Formula; Symmetry; Case; Method; Remark; Result; lab value
vacancy-ordered double perovskite Rb2WCl6; Fm-3m, #225; (111) surface, film thickness 5.7 Å; GGA-PBEsol; -; "mean nearest-neighbour (NN) spacing 2.582 Å; film thickness t from the outermost nuclear positions 2.726 Å; minimum atomic pair distance r_min 2.365 Å"; -
W2MoS3Se3; Cm; sheet, 2 layers; SCAN; doubtful; electron affinity 4.3 eV; -
Al3PAs2; P3m1, #156; neutral Al monovacancy (V_{Al}) (next to 3 As and 1 P), 24-atom host supercell, chemical potentials taken from the elemental phases; GGA-PBEsol; doubtful; E_f 3.9 eV; -
Co2AlPb2 intermetallic; P-3m1, #164; neutral Al self-interstitial (Al_{i}), 30-site supercell; DFT-LDA; -; greatest distance moved by any host atom 1.548 Å; -
Au2O3; Fdd2; (010) surface, 12.8 Å film; PBE+D3; -; electron affinity 6.2 eV; -
Ga2BAs3; Imm2, #44; (100) surface, film thickness 7.6 Å; GGA-PBE; -; "mean nearest-neighbour (NN) spacing 2.211 Å; film thickness t from the outermost nuclear positions 6.282 Å; minimum atomic pair distance r_min 2.047 Å"; -
rock-salt LiCl; Fm-3m; (001) surface, 15.4 Å film; GGA-PBEsol; -; electron affinity 1.1 eV; -
RuCoAl intermetallic; I4mm, #107; -; GGA-PBEsol; -; K0 214 GPa; -
CsCNS; -; (100) film, about 8 Å thick, with Se for the outermost S; GGA-PBE; -; electron affinity 1.5 eV; -
TiMo3Al3; R3; -; DFT-LDA; -; average DOS within approximately ±0.4 eV of the Fermi level 0.801 states/eV per atom; -
Au2CuSn3; P-31m; -; GGA-PBE; -; average DOS within approximately ±0.4 eV of the Fermi level 0.375 states/eV per atom; -
InGaSe2 (indium gallium selenide); Cm, #8; -; PBE+D3(BJ); -; calculated minimum direct band gap 0.491 eV; -
KScBr4 (potassium scandium bromide); Cmmm, #65; (010) surface, film thickness 5.3 Å; HSE06 hybrid DFT; -; electron affinity 3.3 eV; -
YSc2N3 (yttrium scandium nitride); P-3m1, #164; -; GGA-PBEsol; -; "lattice parameter a 3.256 Å; lattice parameter c 15.95 Å"; -
Ge3SSeTe; P3m1, #156; (11-20) surface, film thickness 5.9 Å; GGA-PBEsol; -; specific surface energy 0.4 J/m^2; -
Mo2Se3Te; P3m1, #156; neutral Mo monovacancy (V_{Mo}) (next to 3 Se and 3 Te), 24-atom host supercell, chemical potentials taken from the elemental phases; PET-OMat-S+D3(BJ) (machine-learned potential); -; E_f 3.5 eV; -
WMo3N4; Cm; Sn substituting for W (site 1 of 2), 1 in 4; PET-OMAD-S (machine-learned potential); doubtful; energy of substitution 4.0 eV; -
berndtite (stannic sulfide); P-3m1, #164; 2D sheet, 2L; DFT-LDA; -; ionisation energy 6.8 eV; SnS2 (P-3m1): ionisation energy = 6.44 eV (single crystal, 300 K, slight surface contamination, possible band bending, XPS)
GeBi2Te4; R3m, #160; 2D sheet, 2L; HSE06 hybrid DFT; doubtful: the step to a band edge, which was taken from another method's bands, may not hold here; calculated VBM–CBM gap 0.0 eV; bulk GeBi2Te4 (alloy, R-3m): band gap = 0.18 eV (10 K, photon-energy-dependent ARPES)
Hf2GeSiO8; I-4, #82; Bi-on-Hf substitution (Bi_{Hf}) (site 2 of 2), 1/4 substitution; r2SCAN meta-GGA; doubtful: the moment doesn't fit the electron count, so bands are partly filled on this k-mesh; "total magnetization of the cell 0.751 Bohr magnetons; highest spin moment of any atom 0.131 Bohr magnetons"; -
MnCu2 intermetallic; P-3m1, #164; (0001) surface, film thickness 6.2 Å; DFT-LDA; doubtful; specific surface energy 2.1 J/m^2; -
hafnium zirconate; P-4m2, #115; -; HSE03; -; "calculated widest DOS gap near the Fermi level EF 5.615 eV; calculated E_LUMO − E_HOMO 5.615 eV"; -
NaCl-type zinc monoselenide; -; -; GGA-PBE; doubtful; average DOS within approximately ±0.4 eV of the Fermi level 0.247 states/eV per atom; -
SnGeSb4Te8; Cm, #8; -; r2SCAN meta-GGA; doubtful: it includes the strain energy of another functional's geometry; ΔHf -0.1 eV per atom; -